Computed values

According to CHGNet 0.3.0 (machine-learned potential), SrN in C2/m, no. 12 (+6.75% shear strain between [100] and [010]) has a strain-induced change in total energy of 0.554 meV/atom and a σ_shear of 0.197 GPa. At the vdW-DF level, In5AlN6 in Pm (remark: doubtful: it includes the strain energy of another functional's geometry) shows a formation energy per atom of -0.21 eV/atom. At the EAM (force field) level, Fe12NiPd3 in Pm-3m, no. 221 (remark: without LO-TO splitting) shows a highest-frequency Γ mode without LO–TO splitting of 303 cm⁻¹. According to hybrid DFT (HSE06), MgCrF5 in C2/c has a mean Mg-site bond distance (CN = 7) of 2.136 Å. According to DFT (r2SCAN), SrCu2GeS4 in P3221, no. 154 has a formation energy per atom of -0.96 eV/atom. At the DFT (r2SCAN) level, WNi7 in P-6m2, no. 187 (-1.5% uniaxial strain along [1-100]) shows an average DOS within approximately ±0.2 eV of the Fermi level of 0.911 states/eV per atom, a strain-induced change in total energy of 2.228 meV/atom and a stress along the uniaxial loading direction (positive for tension) of -4.178 GPa. At the vdW-DF-cx level, BaIr2B2 in I4/mmm shows a mean atomic volume of 17.3 Å^3/atom. According to PBEsol+SOC, D019 Co3Pt (spins parallel) has an average DOS within approximately ±0.2 eV of the Fermi level of 0.770 states/eV per atom, a maximum local spin moment of 1.728 μ_B and a largest single-atom μ_orb (magnitude) of 0.076 μ_B. According to SevenNet-0 (machine-learned potential), CsSnF3 in R3c, no. 161 has a formation energy per atom of -2.50 eV/atom. According to DFT (PBEsol), Mn3Rh in P-4m2, no. 115 has a mean atomic volume of 11.8 Å^3/atom. At the hybrid DFT (HSE06) level, Cs2RuCl5Br in I4mm (+1.5% uniaxial strain along [100], other dimensions held) shows a maximum local spin moment of 1.658 μ_B. At the DFT (PBEsol) level, Ga4Al3In3P4Sb6 in Cm (at 1.5 GPa) shows a mean atomic volume of 26.1 Å^3/atom. According to DFT (PBEsol), Ag2TlNbO4 in I-42m, no. 121 has a conduction-band effective mass of 0.63 m_0. At the MACE-MPA-0 (machine-learned potential) level, ReO3-type ScF3 (-2% uniaxial strain along [110]) shows a strain-induced change in total energy of 1.441 meV/atom and a stress along the uniaxial loading direction (positive for tension) of -1.349 GPa. At the DFT (PBEsol) level, Sr2Ag3GaSn4 in P-4m2, no. 115 shows a calculated band gap E_g of 0.00 eV. According to PBEsol0, RbLuO2 in R-3m, no. 166 (on the lattice of RbScO2) has a calculated minimum direct band gap of 5.953 eV. According to SevenNet-l3i5 (machine-learned potential), Ba2AgGa2O6 in C2/m, no. 12 has a formation energy per atom of -1.86 eV/atom. At the DFT-LDA level, C10H6O6 in C2/c (at 6 GPa) shows a calculated band gap E_g of 2.09 eV. According to r2SCAN+SOC, CuTi4Al5 in P4/mmm, no. 123 has an average DOS within approximately ±0.2 eV of the Fermi level of 0.653 states/eV per atom. When Cu2SiS3 (Cc) at ambient pressure is measured, the band gap is 2.56 eV (powder). According to hybrid DFT (HSE06), monoclinic Cu2SiS3 in Cc (at 2.5 GPa) has a calculated minimum direct band gap of 2.661 eV and a hole conductivity effective mass (directional harmonic mean) of 0.735 m_0. At the HSE06+D3 level, CH4 in I-43m, no. 217 (at 1 GPa) shows a mean distance to the closest neighbouring atom of 1.087 Å, a shortest C nearest-neighbour distance of 1.087 Å and a distance from C to its farthest first-shell neighbor of 1.087 Å. According to PET-OMAD-S (machine-learned potential), SiO2 in P21/c, no. 14 (-0.75% biaxial strain in the (100) plane) has a strain-induced change in total energy of 0.209 meV/atom and an average in-plane normal stress (+ tensile, − compressive) of -0.202 GPa. According to GFN1-xTB (tight binding), pyrite-type SiN2 (-2.4% uniaxial strain along [001]) has a mean atomic volume of 7.6 Å^3/atom. According to DFT (r2SCAN), Au2MnF6 in C2/m has a magnetic moment per atom of 0.33 μB per atom. At the GLLB-SC level, CH6BF4N3 in R3m, no. 160 (at 6 GPa) shows a hole conductivity effective mass (directional harmonic mean) of 2.799 m_0. According to r2SCAN+D3(BJ), ordered Ga0.875Al0.125Te0.125Se0.875 in P3m1, no. 156 (-1% uniaxial strain along [1-100]) has a mean atomic volume of 25.1 Å^3/atom. At the DFT (r2SCAN) level, UZn2P2O10 in C2/m, no. 12 shows a formation energy per atom of -2.49 eV/atom. According to PET-OMat-S (machine-learned potential), NbRh2 in Fd-3m, no. 227 has a compression modulus of 226 GPa. At the DFT-LDA level, VGe in P213, no. 198 shows a mean atomic volume of 13.6 Å^3/atom. According to PET-MAD-S 1.6 (machine-learned potential), ordered Mg2SnS1.5Te1.5 in P3m1, no. 156 (remark: without LO-TO splitting) has a highest-frequency Γ mode without LO–TO splitting of 305 cm⁻¹. In the lab, VRu (Pm-3m) shows a volume of 13.37 Å³/atom (diffraction). At the BLYP level, CsCl-type VRu shows a mean atomic volume of 14.1 Å^3/atom. At the r2SCAN0 level, CSe2 in P42/mnm (at 4 GPa) shows a calculated band gap E_g of 2.84 eV.